## TaMn2 (P63/mmc)
DFT (PBEsol) results
density of electronic states g(E) within roughly 0.4 eV on either side of the Fermi level: 1.407 states/eV per atom
spin polarisation near the Fermi level: 0.07 %
maximum atom-resolved spin moment: 0.235 Bohr magnetons

## Pt₃Ag₂Cu₇ (P4̄m2, #115)
EAM (force field) results
frequency of the lowest Γ-point optical mode (negative values denote imaginary frequencies): 60.72 1/cm

## CaSbI (Fmmm, #69)
DFT (LDA) results
density of electronic states g(E) within roughly 0.2 eV on either side of the Fermi level: 0.476 states/eV per atom

## ordered Sn₀.₂₅Si₀.₇₅C (Amm2, #38)
DFT (PBEsol) results
cell parameter a: 3.199 Å
b lattice parameter: 6.418 Å
unit cell dimension c: 9.074 Å
density ρ: 4.474 g cm⁻³
⟨dNN⟩: 1.915 Å

## NaBiO₂ (R3̄m, #166)
DFT (PBE) results
V/N: 19.5 Å³ per atom
experimental value: NaBiO2 (C2/c): volume 15.60 Å³/atom (diffraction)

## wurtzite AlP (P63mc), +3% uniaxial strain along [11-20], other dimensions held
DFT (PBEsol) results
εs: 10.8
experimental value: unstrained AlP (F-43m): static permittivity 9.8 (300 K)

## YP (Fm-3m)
DFT (PBEsol) results
density of electronic states g(E) within roughly 0.2 eV on either side of the Fermi level: 0.114 states/eV per atom
G_VRH: 61.97 GPa
aggregate Young's modulus Y (VRH): 151.7 GPa
single-crystal elastic constant C11: 220.8 GPa
single-crystal elastic constant C12: 27.08 GPa
single-crystal elastic constant C44: 45.59 GPa

## Sn₂SiGe₃ (Imm2, #44)
GFN1-xTB (tight binding) results
V/N: 26.3 Å³ per atom

## Ti₃N₂O₃ (Cm, #8), +0.5% (010) biaxial strain
DFT (PBE) results
hole effective mass mh* harmonically averaged over directions: 1.007 m₀
E(ε) − E(0): 0.414 meV per atom
mean in-plane stress (negative in compression): 1.359 GPa

## Tm5Co2As (Amm2)
DFT (PBE) results
cell parameter a: 6.295 Å
b lattice parameter: 13.97 Å
unit cell dimension c: 8.040 Å

## YIn₂Ga₉N₁₂ (P1, #1)
HSE06@PBE results
calculated direct band gap: 2.276 eV

## Hf2SnS3Se3, sheet
hybrid DFT (HSE06) results
remark: doubtful
ionization potential: 6.67 eV

## BiAlO3 (R3c), at 5 GPa
HSE03 results
calculated electronic band gap: 3.74 eV

## FeCoNi₂B₄ (Pm, #6), under uniaxial strain of -3.6% in the [100] direction, other dimensions fixed
DFT (PBE) results
calculated electronic band gap: 0.00 eV

## SnGeO2, sheet, +2.4% uniaxial strain along a shortest lattice vector
DFT (PBE) results
cell parameter a: 5.177 Å
b lattice parameter: 5.501 Å
⟨dNN⟩: 1.997 Å
vertical distance between the top and bottom atoms: 2.541 Å
longest Ge–neighbour distance in the first coordination sphere: 1.984 Å
in-plane lateral strain: 0.341 %

## ordered PdGe₀.₁₂₅Si₀.₈₇₅ (Pm, #6)
DFT (PBE) results
average distance from the Pd site to its 10 nearest neighbors: 2.698 Å

## Ti₆CN₅ (P2/m, #10), +0.8% (001) biaxial strain
DFT (PBE) results
density of electronic states g(E) within roughly 0.4 eV on either side of the Fermi level: 0.383 states/eV per atom

## ZrSiC₂ (P3m1, #156)
PET-OMAD-S (machine-learned potential) results
G_VRH: 31.76 GPa
aggregate Young's modulus Y (VRH): 89.44 GPa
single-crystal elastic constant C11: 278.5 GPa
single-crystal elastic constant C12: 94.30 GPa
single-crystal elastic constant C13: 99.83 GPa
single-crystal elastic constant C33: 320.1 GPa

## ordered Ga₀.₅Al₁.₅O₃ (R3, #146), +0.75% (112̄0) biaxial strain
PET-MAD-S 1.6 (machine-learned potential) results
E(ε) − E(0): 1.421 meV per atom
mean in-plane stress (negative in compression): 3.422 GPa

## cadmium dibromide, two-dimensional structure, at the lattice parameters of HgBr₂
DFT (PBEsol) results
ionization potential: 7.17 eV

## dirhodium trioxide (R3̄c, #167), -0.8% (0001) biaxial strain
DFT (PBE) results
hole effective mass mh* harmonically averaged over directions: 2.517 m₀
E(ε) − E(0): 1.348 meV per atom
mean in-plane stress (negative in compression): -2.496 GPa

## Fe₂CoPd (P4/mmm, #123)
DFT (LDA) results
magnetization M: 1.88 μB/atom

## YZrS₂ (R3̄m, #166), at 12 GPa
DFT (PBE) results
volume strain εV: -8.481 %

## LuAuSn (P6₃mc, #186)
DFT (PBEsol) results
cell parameter a: 4.598 Å
unit cell dimension c: 7.231 Å
density ρ: 12.31 g cm⁻³
⟨dNN⟩: 2.813 Å
minimum first-shell distance around Sn: 2.761 Å
longest Sn–neighbour distance in the first coordination sphere: 3.306 Å

## 6H-carborundum, initial structure: P63mc
DFT (PBEsol) results
calculated direct band gap: 3.027 eV
experimental value: SiC (3C, F-43m): smallest direct gap 6.0 eV (298 K)

## SrCuOSe (Cmcm, #63)
DFT (PBEsol) results
frequency of the lowest Γ-point optical mode (negative values denote imaginary frequencies): 34.34 1/cm

## red copper oxide (R3̄m, #166)
hybrid DFT (HSE06) results
calculated electronic band gap: 2.66 eV
experimental value: Cu2O (Pn-3m): band gap 2.17 eV (300 K, direct)

## ordered ZrSb₁.₂₅P₀.₇₅ (Pm, #6)
PET-OMat-S (machine-learned potential) results
remark: without LO-TO splitting
top zone-centre optical mode: 328 1/cm

## spinel cadmium dichromium tetraoxide (Fd3̄m, #227)
DFT (PBEsol) results
remark: doubtful
maximum atom-resolved spin moment: 2.414 Bohr magnetons

## Hf₂RuNiSi₂ (R3̄m, #166)
DFT (LDA) results
remark: doubtful
density of electronic states g(E) within roughly 0.2 eV on either side of the Fermi level: 0.288 states/eV per atom

## CoSn2 (I4/mcm)
DFT (PBEsol) results
frequency of the lowest Γ-point optical mode (negative values denote imaginary frequencies): 104.2 1/cm

## Sc₃C₂Cl (P3̄m1, #164)
rSCAN results
calculated electronic band gap: 0.70 eV